First-principles data

- intermetallic Co3RhIr2 [P-62m, no. 189]: r2SCAN meta-GGA maximum local magnetic moment 2.16 μB, saturation magnetic polarisation J_s 1.19 T, modulus of the electron spin polarization P(E_F) 52 %, E(lowest non-FM order) − E(FM) 69.3 meV per magnetic atom
- BaRuO3 (barium ruthenium oxide) [Pmn21, no. 31]: r²SCANh maximum local magnetic moment 0.80 μB, saturation magnetic polarisation J_s 0.00 T [experimental value: BaRuO3 (3C cubic perovskite, Pm-3m): saturation moment per atom 0.16 μB]